First-principles data

At the DFT-PBEsol level, CrB-type calcium monosilicide shows a lattice constant a of 4.473 Å, a lattice constant b of 10.65 Å, a lattice constant c of 3.862 Å, a density of 2.461 g/cm³, a mean distance to the nearest neighbour of 2.739 Å and a shortest distance between two atoms of 2.430 Å. In the lab, it shows a = 4.59, b = 10.795, c = 3.91 Å (diffraction, on the paper's own axes) and a density of 2.39 g/cm³ (orthorhombic, 298 K).

According to PBE+D3(BJ), Mo3ReS8 [Pmm2] has a lattice constant a of 3.133 Å, a lattice constant b of 12.04 Å and a lattice constant c of 5.449 Å.

According to DFT-PBE, ordered InP0.5As0.25Sb0.25 [R3m, No. 160] has a lattice constant a of 4.371 Å and a lattice constant c of 42.97 Å.

According to DFT-PBEsol, a Ba dopant on a La site (Ba_La) in LaN3O6 [R3m, No. 160] (1 in 5) has a lattice constant a of 10.39 Å, a lattice constant c of 4.338 Å, a mean distance from the doped site to its 9 nearest neighbours of 2.790 Å and a change in volume per atom of 2.795 %.

At the DFT-PBEsol level, Ti2OS2 [P-6m2] shows a lattice constant a of 3.337 Å, a lattice constant c of 7.826 Å, a density of 3.869 g/cm³, a mean distance to the nearest neighbour of 2.224 Å and a shortest distance between two atoms of 1.927 Å.

At the DFT-r2SCAN level, a Ti dopant on a Ta site (Ti_Ta) (site 2 of 2) in Ta4ZrC5 [C2/m, No. 12] (1 in 12) shows a lattice constant a of 10.56 Å, a lattice constant b of 3.178 Å, a lattice constant c of 7.801 Å, a mean distance from the doped site to its 6 nearest neighbours of 2.232 Å and a change in volume per atom of -0.438 %.

At the PBE+D3(BJ) level, P substituting for S (site 1 of 3) in Mo2S3Se [P3m1] (8.33% P) shows a lattice constant a of 3.192 Å, a lattice constant c of 11.99 Å, a mean distance from the doped site to its 3 nearest neighbours of 2.416 Å and a change in volume per atom of -1.181 %.

According to DFT-r2SCAN, AlGa2AsSb2 [P3m1, No. 156] has a lattice constant a of 4.252 Å and a lattice constant c of 10.37 Å.

At the DFT-PBEsol level, GaInNAs [P3m1, No. 156] shows a lattice constant a of 3.623 Å and a lattice constant c of 6.577 Å.

According to DFT-r2SCAN, ordered In0.5Al0.5As0.25Sb0.75 [Pmm2, No. 25] has a lattice constant a of 4.406 Å, a lattice constant b of 4.434 Å and a lattice constant c of 12.46 Å.

According to DFT-r2SCAN, ordered Ga0.5Al1.5O3 [P1, No. 1] has a lattice constant a of 2.932 Å, a lattice constant b of 5.679 Å and a lattice constant c of 6.131 Å.

At the DFT-PBEsol level, zinc silicon phosphide [R3m, No. 160] shows a lattice constant a of 3.775 Å and a lattice constant c of 18.40 Å.

At the DFT-r2SCAN level, a Si dopant on a P site (Si_P) in CuCaP [P63/mmc, No. 194] (1 in 8) shows a lattice constant a of 4.009 Å, a lattice constant c of 8.014 Å, a mean distance from the doped site to its 3 nearest neighbours of 2.322 Å and a change in volume per atom of 1.173 %.

According to DFT-PBE, AgNaClBr [R3m, No. 160] has a lattice constant a of 4.143 Å and a lattice constant c of 19.69 Å.

According to DFT-r2SCAN, CsGaS2-mC16 [C2/c] has a lattice constant a of 7.487 Å, a lattice constant b of 12.32 Å, a lattice constant c of 5.922 Å, a density of 3.521 g/cm³, a mean distance to the nearest neighbour of 2.637 Å and a β of the conventional cell of 113.0 °. Experimentally, it has a = 10.572, b = 10.571, c = 16.085 Å (monoclinic TlGaSe2 type, layered, single crystal, 293 K, single-crystal XRD, on the paper's own axes).

At the DFT-PBEsol level, N substituting for O (site 2 of 2) in BaSrTi2O6 [I4mm] (8.33% N) shows a lattice constant a of 5.555 Å, a lattice constant c of 7.972 Å, a mean distance from the doped site to its 2 nearest neighbours of 2.012 Å and a change in volume per atom of 0.674 %.

At the DFT-PBE level, ordered IrGe0.5Si0.5 [P21, No. 4] shows a lattice constant a of 4.850 Å, a lattice constant b of 4.840 Å, a lattice constant c of 4.857 Å, a density of 14.13 g/cm³, a mean distance to the nearest neighbour of 2.514 Å and a β of the conventional cell of 91.14 °.

At the DFT-PBE level, ZnIr2Si2 [P-3m1, No. 164] shows a lattice constant a of 4.001 Å, a lattice constant c of 5.493 Å, a density of 11.03 g/cm³, a mean distance to the nearest neighbour of 2.421 Å and a shortest distance between two atoms of 2.381 Å.

At the DFT-r2SCAN level, N substituting for O (4-fold site) in KNb4O5F [P4/mmm] (1 in 15) shows a lattice constant a of 4.156 Å, a lattice constant c of 8.391 Å, a mean distance from the doped site to its 4 nearest neighbours of 2.047 Å and a change in volume per atom of -0.075 %.

According to DFT-PBE, ordered Sc0.8Al0.2N [I4/mmm, No. 139] has a lattice constant a of 3.159 Å, a lattice constant c of 22.11 Å, a density of 4.169 g/cm³, a mean distance to the nearest neighbour of 2.150 Å and a shortest distance between two atoms of 2.075 Å.

According to DFT (LDA), a two-dimensional crystal of niobium disulphide has a lattice constant a of 3.296 Å and a height between the outermost atoms of 3.066 Å.

According to DFT-PBEsol, TaP4 [C2/c] has a lattice constant a of 5.351 Å, a lattice constant b of 11.42 Å and a lattice constant c of 5.911 Å.

According to DFT-r2SCAN, an Ag dopant on a Mg site (Ag_Mg) in ScMg2 [P63/mmc, No. 194] (1 in 16) has a lattice constant a of 3.224 Å, a lattice constant c of 15.51 Å, a mean distance from the doped site to its 12 nearest neighbours of 3.170 Å and a change in volume per atom of -1.735 %.

According to DFT-PBEsol, an As dopant on a Si site (As_Si) (site 4 of 4) in ordered Zr0.5Ti0.5Si2 [Amm2, No. 38] (1 in 20) has a lattice constant a of 3.612 Å, a lattice constant b of 3.604 Å, a lattice constant c of 14.05 Å, a mean distance from the doped site to its 10 nearest neighbours of 2.764 Å and a change in volume per atom of 0.735 %.